Calculated properties

Compound & Space group & Case & measured & Theory & Remark & Result \\
\hline
rhombohedral ordered Ge0.7Si0.3 & R3m & neutral Ge vacancy (V_Ge) (site 5 of 7), 40-atom cell & - & revPBE & - & calculated energy gap between occupied and unoccupied states 0.000 eV \\
trigonal strontium cerate & P3m1 & - & SrCeO3 (Pnma): formation enthalpy = -1687 kJ/mol (298.15 K, solution calorimetry in HCl + KI) & MACE-MPA-0 (machine-learned potential) & - & ΔEf -3.3 eV/atom \\
Hf3Zr3N6SO2 & Cm & - & - & MACE-MPA-0+D3(BJ) (machine-learned potential) & - & transverse acoustic velocity vT in polycrystalline form 2.907 km/s; Debye temperature from elastic constants 416.7 K \\
MgHgZnTe3 & Imm2 & - & - & HSE06@PBE & - & calculated direct band gap 1.508 eV \\
orthorhombic Cd2MgSTe2 & Imm2 & under +2% of biaxial strain in the (100) plane ({100} on the underlying tetragonal axes) & - & DFT-PBE & - & lattice parameter a 4.400 Å; unit-cell edge length b 4.603 Å; unit-cell parameter c 19.09 Å \\
VO2 & - & (100) film, about 9 Å thick, with Se for the outermost O & - & DFT (LDA) & - & magnetic moment per atom 0.3 μ_B/atom \\
monoclinic W2NbCN2 & C2 & neutral native N interstitial (N_i), 24-atom cell & - & optB88-vdW & - & density of states within about 0.4 eV of the Fermi energy 0.270 states/eV per atom \\
trigonal tellurium (10-11) & - & 9.5 Å film & bulk Te (P3121): band gap = 0.33 eV (0 K) & DFT (LDA) & - & calculated band-gap energy 0.0 eV \\
W4MoS10 & Cm & sheet, 1 layer & - & HSE06+D3(BJ)-ATM & - & E_vac − E_CBM 3.7 eV \\
tetragonal LiPt6Pd intermetallic & P4/mmm & substitutional Cd on the Li site (Cd_Li), 1 in 4 & - & DFT-PBE & doubtful & energy of substitution 1.1 eV \\
trigonal strontium magnesium iron hydride (SrMg2FeH8) & P-3m1 & - & - & DFT-PBE & - & calculated band-gap energy 1.7 eV \\
GeSi2C2Sn & P3m1 & (11-20) surface, 7.0 Å film & - & DFT-PBEsol & - & mean nearest-neighbor separation 1.974 Å; extent of the slab's atomic coordinates along the surface normal 6.845 Å; shortest nearest-neighbor distance 1.789 Å \\
monoclinic yttrium aluminum indium nitride (YAl2InN4) & P2/m & - & - & DFT (LDA) & - & hole effective mass (harmonic mean over directions) 0.543 mₑ \\
BaIn4 intermetallic & - & thin (100)-oriented layer, about 7 Å thick & - & DFT-PBE & - & WF 3.8 eV \\
VMnN & I41md & (110) surface, 4.2 Å film & - & DFT-PBE & doubtful & surface energy γ 2.1 J/m² \\
TiMoC & P3m1 & neutral Mo interstitial, 27-atom cell & - & DFT-PBE & - & density of states within about 0.4 eV of the Fermi energy 0.470 states/eV per atom \\